DFT results

* triclinic C11H13ClN2O (space group P-1): HSE06+D3 (remark: doubtful) electron band mass 4.75 m₀
* orthorhombic Cs2ZrI3Cl3 (space group Fmm2): GW (G0W0@HSE06) computed minimum direct band gap 4.384 eV
* In3Bi3Te5Se (space group Cm): HSE computed minimum direct band gap 0.556 eV
* orthorhombic RuP (ruthenium monophosphide) (space group Pnma), at 12 gigapascals: optB88-vdW density of states within about 0.2 eV of the Fermi energy 0.512 states/eV per atom
* HfRu2Cu (space group P4/mmm): LAK cell volume per atom 15.2 A^3/atom
* Al2Ga3N3As2 (space group C2), +3% biaxial strain in the (001) plane: AM05 electron band mass 0.11 m₀
* monoclinic Ag2HgSiSTe3 (space group Cm): GGA-PBEsol lowest zone-center optical phonon frequency (negative if imaginary) 23.28 cm^-1
* CaTiAs2O8 (space group P-3): r²SCAN computed bandgap 2.60 eV
* MnP-type iridium monosilicide (space group Pnma): LDA cell volume per atom 13.8 A^3/atom [experimental value: volume = 13.99 Å³/atom (diffraction)]
* orthorhombic Mn2N (dimanganese nitride) (space group Pbcn), ferromagnetic: LDA net spin moment 1.03 μ_B/atom
* triclinic ordered ZnGeP0.5As1.5 (space group P1), -1% uniaxial strain parallel to [100]: GGA-PBEsol cell volume per atom 21.7 A^3/atom
* CrPt7 (space group Fm-3m): PET-OMat-S (machine-learned potential) polycrystalline longitudinal sound velocity 3.736 km s⁻¹, aggregate shear-wave velocity V_S 1.695 km s⁻¹, Θ_D (elastic) 229.4 K
* cubic Cs2NaTiCl6 (space group Fm-3m), at 3 gigapascals: r²SCAN (remark: doubtful: the average over energy may be far from the value at the Fermi level itself, and can even change the other way) density of states within about 0.2 eV of the Fermi energy 0.725 states/eV per atom
* tetragonal Fe5PtCoNi3 (space group P4mm), (001)-plane biaxial strain: -0.8%: GGA-PBEsol cell volume per atom 11.3 A^3/atom
* Ba2RuPdZn (space group Imm2): MACE-MPA-0 (machine-learned potential) formation energy -0.13 eV/atom
* triclinic C3F6 (space group P-1), at 4 gigapascals: mTASK computed minimum direct band gap 6.369 eV
* monoclinic InSeS (space group C2/m): PET-MAD-S 1.6+D3(BJ) (machine-learned potential) lowest zone-center optical phonon frequency (negative if imaginary) 52.17 cm^-1
* tetragonal Ba2Cu2AsSbF2 (space group P4mm), (001)-plane biaxial strain: +1.2%: r²SCAN (remark: doubtful) E(ε) − E(0) 1.394 meV/atom
* tetragonal FeCoPd6 (space group P4/mmm), (001)-plane biaxial strain: -2.25%: HSE computed bandgap 0.00 eV
* orthorhombic Mg2VO3 (space group Immm), -2% uniaxial strain parallel to [010]: PET-OMat-S+D3(BJ) (machine-learned potential) cell volume per atom 9.6 A^3/atom
* tetragonal Ti2Cu3 (space group I4/mmm), (001)-plane biaxial strain: +0.5%: r²SCAN (remark: doubtful) E(ε) − E(0) 0.380 meV/atom, average of the two in-plane principal stresses (tension taken as positive) 0.683 GPa
* orthorhombic ordered Ba1.5Sr0.5SnO4 (space group Amm2): HSE unit cell dimension a 5.844 Å, b-axis length 5.843 Å, cell length c 13.11 Å, mass density 6.419 g/cm3, avg. NN distance r_NN 2.209 Å
* trigonal Na2IrF6 (disodium hexafluoroiridate) (space group P-31m): SevenNet-0 (machine-learned potential) cell volume per atom 14.0 A^3/atom
* Ta2Au3 (space group I4/mmm), +2% uniaxial strain along [100], other dimensions held: vdW-DF3-opt1 density of states within about 0.2 eV of the Fermi energy 0.630 states/eV per atom